Calculated properties

* Ba5Fe2O10Sb [I4/mmm]: r²SCAN calculated lowest unoccupied minus highest occupied band energy on the Brillouin-zone sampling grid (can exceed the band gap, 0 if smaller than 0.1 eV) 0.00 eV
* Li7NbO6 [R3], -1% biaxial strain in the (0001) plane: r²SCAN hole effective mass mh* harmonically averaged over directions 1.254 m_0
* ScIr6AsP3 [P-6]: SCAN (remark: doubtful: it includes the strain energy of another functional's geometry) formation energy per atom -0.5 eV/atom
* AlP [R-3m], on the lattice of GaP: PBE (remark: doubtful) mean high-frequency relative permittivity 11.49; vs expt.: unstrained AlP (F-43m): electronic permittivity 7.54
* C15 W2Zr, -1.2% biaxial strain in the (001) plane: PW91 lowest q = 0 optical phonon frequency ν_opt (minus sign if imaginary) 132.6 1/cm
* C3Hf2NZr2 [R-3m], -3.6% biaxial strain in the (0001) plane, other dimensions held: SevenNet-l3i5 (machine-learned potential) elastic strain energy 62.67 meV/atom, mean in-plane stress (negative in compression) -23.61 GPa
* O6ReW [P4/mmm]: r²SCAN volume 14 Å^3/atom
* BaO6SrTi2 [Amm2], +0.5% biaxial strain in the (010) plane: rev-vdW-DF2 calculated band gap 2.0 eV; vs expt.: BaO6SrTi2 (alloy, Pm-3m): band gap 3.46 eV (film, optical absorption edge)
* CdHgSe2 [P3m1], -4.5% biaxial strain in the (11-20) plane, other dimensions held: PBE+D3 (remark: without LO-TO splitting) highest optical phonon frequency at Γ 216 1/cm
* Si5Sn [P3m1]: GFN1-xTB (tight binding) volume 23 Å^3/atom
* CrTeO6 [P4mm], at 20 GPa: PBEsol volume 12 Å^3/atom
* B1 BrNa: GW (G0W0@LDA) calculated band gap 6.6 eV; vs expt.: band gap 7.1 eV
* altaite (PbTe): optB88-vdW volume 36 Å^3/atom; vs expt.: volume 33.73 Å³/atom (diffraction)
* Br6ScV [P-31m]: PBE+D3(BJ) magnetization M 0.2 μB per atom
* N2OTi2 [Cmc21]: PBE (remark: doubtful) hole effective mass mh* harmonically averaged over directions 1.834 m_0
* Br2Mn [P-1], on the lattice of CrBr2: LDA maximum local spin moment 4.679 Bohr magnetons; vs expt.: unstrained Br2Mn (CdI2 type, P-3m1): ordered moment 5 μB (for Mn)